Computed values

With PBEsol, we obtain for Ta5Ga6 (#65) a N(E) within ~0.4 eV of EF of 0.445 states/eV per atom.

Calculations on V2PdHgS4 (#149) with MS-B86bl yield a N(E) within ~0.4 eV of EF of 0.418 states/eV per atom.

Calculations on Fe2TlS3 (#63) with r²SCAN yield a N(E) within ~0.4 eV of EF of 0.568 states/eV per atom.

With r2SCAN-L, we obtain for Mn16SnGe (C2/m) a N(E) within ~0.4 eV of EF of 1.179 states/eV per atom.

With PBEsol, we obtain for Cu2GeSe3 (#8) a N(E) within ~0.4 eV of EF of 0.397 states/eV per atom, an arithmetic mean of the Voigt and Reuss shear moduli of 17.13 GPa, an E_VRH of 47.45 GPa, an isotropic Poisson ratio (VRH) of 0.385, a polycrystalline longitudinal sound velocity of 4.020 km s⁻¹ and a transverse acoustic velocity vT in polycrystalline form of 1.740 km s⁻¹. As measured, Cu2GeSe3 (Imm2) has a transverse speed of sound of 2.41 km/s (298 K, ultrasonic). As measured, Cu2GeSe3 (high-temperature cubic, F-43m) has a longitudinal speed of sound of 4.02 km/s (polycrystal, ultrasonic).

With r2SCAN-L, we obtain for Hf3ZrSb2As2 (#164) (remark: doubtful: the average over energy may be far from the value at the Fermi level itself, and can even change the other way) a N(E) within ~0.4 eV of EF of 0.300 states/eV per atom.

Calculations on ZrMnPt2 (Pmmm) (+0.5% biaxial strain in the (001) plane) with r²SCAN (remark: not the ground state) yield a N(E) within ~0.4 eV of EF of 0.726 states/eV per atom and a largest local spin magnetic moment μ_spin of 3.531 μB.

With optB86b-vdW, we obtain for C28H15N5 (P-1) (at 1.5 GPa) a N(E) within ~0.4 eV of EF of 0.098 states/eV per atom.

With PBEsol, we obtain for CoPtPdCu (#99) (↑↑↓) a N(E) within ~0.4 eV of EF of 1.177 states/eV per atom, a degree of spin polarisation around EF of -13.63 % and a largest local spin magnetic moment μ_spin of 1.868 μB.

With r2SCAN+rVV10, we obtain for Ta5Sn3 (I4/mcm) (remark: doubtful: the average over energy may be far from the value at the Fermi level itself, and can even change the other way) a N(E) within ~0.4 eV of EF of 0.511 states/eV per atom.

Calculations on Ga13C2 (#166) with PBEsol yield a N(E) within ~0.4 eV of EF of 0.289 states/eV per atom, an arithmetic mean of the Voigt and Reuss shear moduli of 31.39 GPa, an E_VRH of 82.36 GPa, an elastic modulus C11 of 112.4 GPa, an elastic modulus C12 of 51.47 GPa and an elastic modulus C13 of 48.84 GPa.

Calculations on Hf2FeCo3 (P63/mmc) with HISS yield a N(E) within ~0.4 eV of EF of 0.389 states/eV per atom, a degree of spin polarisation around EF of 19.22 % and a largest local spin magnetic moment μ_spin of 3.227 μB.

Calculations on Fe5Co6Ga (#65) with r²SCAN yield a N(E) within ~0.4 eV of EF of 0.274 states/eV per atom, a degree of spin polarisation around EF of 9.18 % and a largest local spin magnetic moment μ_spin of 3.091 μB.

With BEEF-vdW, we obtain for Cu2MnSnS4 (#39) a N(E) within ~0.4 eV of EF of 0.282 states/eV per atom, a degree of spin polarisation around EF of 8.28 % and a largest local spin magnetic moment μ_spin of 4.112 μB. Measurements on Cu2MnSnS4 (I-42m) find an ordered moment of 4.28 μB (for Mn, at 2 K, by neutron diffraction, on a single crystal).

Calculations on Cr3GaC2 (#194) (+1% strain applied along the [11-20] axis) with HSEsol yield a N(E) within ~0.4 eV of EF of 0.294 states/eV per atom, a degree of spin polarisation around EF of 29.53 % and a largest local spin magnetic moment μ_spin of 2.142 μB.

With r²SCAN, we obtain for L12 LaPd3 (Pm-3m) a N(E) within ~0.4 eV of EF of 0.249 states/eV per atom.